DFT results

[DFT (PBEsol)] Cd3ZnTeSSe2 (Cm): formation energy = -0.53 eV per atom
[DFT (PBEsol)] NbW2MoSi8(010) surface (Cmmm), 11.9 Å thick film: work function = 4.47 eV
[DFT (LDA)] Co2C (Pnnm), (001) surface, 5.7 Å film: work function = 5.47 eV
[DFT (PBEsol)] Ta3Hf2C5 (Cm): density of states within about 0.4 eV of the Fermi level = 0.594 states/eV per atom
[SCAN] SrCaCrReO6 (F-43m) (remark: doubtful: it includes the strain energy of another functional's geometry): energy of mixing from Sr2CrReO6 and Ca2CrReO6 in the Fm-3m structure = 2.583 meV/atom
[DFT (PBE)] SrSnN2(100) surface (P4/nmm), 8.0 Å thick film: electron affinity = 3.49 eV
[LDA+U] brucite-type H2MnO2, 2D sheet, layer count 3 (remark: not the ground state): ionization energy = 2.56 eV
[DFT (r2SCAN)] ScAlO3 (R32), neutral O vacancy (next to 2 Al), 40-atom cell: computed widest gap near the Fermi level = 2.652 eV, computed gap between filled and empty levels = 2.121 eV
[optB88-vdW] TiNbRu2 (Fm-3m), (110) surface, 4.4 Å film: density of states within about 0.2 eV of the Fermi level = 0.855 states/eV per atom
[LAK] TaC (P3m1), neutral missing C atom (site 1 of 5), supercell size: 30 atoms: density of states within about 0.4 eV of the Fermi level = 0.390 states/eV per atom
[SevenNet-0 (machine-learned potential)] IrNiSi2(110) surface (Pmc21), 8.7 Å thick film: surface energy = 0.98 J/m²
[SevenNet-0 (machine-learned potential)] Si2CGe (P-4m2), neutral missing C atom, 32-atom supercell, referenced to the pure elements (remark: doubtful: it relaxed to a cell whose proportions differ from the given one's by over 8%): formation energy = 0.42 eV
[DFT (PBEsol)] PdPtSTe (Pmm2), neutral Pd on the Pt site, supercell size: 32 atoms (remark: doubtful): density of states within about 0.4 eV of the Fermi level = 0.229 states/eV per atom
[DFT (PBEsol)] ZnCr2O2Se2 (Cm), substitutional P impurity at the Se site (site 2 of 3), 1/8 substitution: lattice constant a = 11.90 Å, lattice constant b = 6.431 Å, lattice constant c = 6.659 Å, mean distance from the doped site to its 4 nearest neighbours = 2.348 Å, change in volume per atom = -1.264 %
[DFT (LDA)] MnP-type NiGe(100) surface, 10.7 Å thick film (remark: doubtful: it includes the strain energy of another functional's geometry): surface energy = 2.28 J/m²
[DFT (PBEsol)] GaAlN2 (P3m1), neutral Ga self-interstitial, supercell size: 32 atoms: largest shift of a host atom = 0.789 Å
[DFT (LDA)] SiGe(100) surface (Iba2), film thickness: 6.8 Å, termination: H: ionization energy = 4.40 eV
[PET-MAD-S 1.6 (machine-learned potential)] B2NP (R3m): lowest optical phonon at the zone centre (negative if imaginary) = 307.3 cm⁻¹
[DFT (PBEsol)] δ′-NbN (P63/mmc): volume = 10.4 Å³ per atom; vs measured: volume = 10.55 Å³/atom (diffraction)
[PET-OMAD-S (machine-learned potential)] InGaAlP3 (P3m1): volume = 21.9 Å³ per atom
[DFT (LDA)] InAl2P3(100) surface (Imm2), 7.9 Å thick film: ionization energy = 5.77 eV
[DFT (LDA)] Mo2AsP (Pmc21): computed band gap = 0.00 eV
[DFT (LDA)] hexagonal GaTe (P63/mmc), sheet, 3 layers: electron affinity = 4.39 eV
[DFT (PBEsol)] PtPdTe4 (P21/c): formation energy = -0.31 eV per atom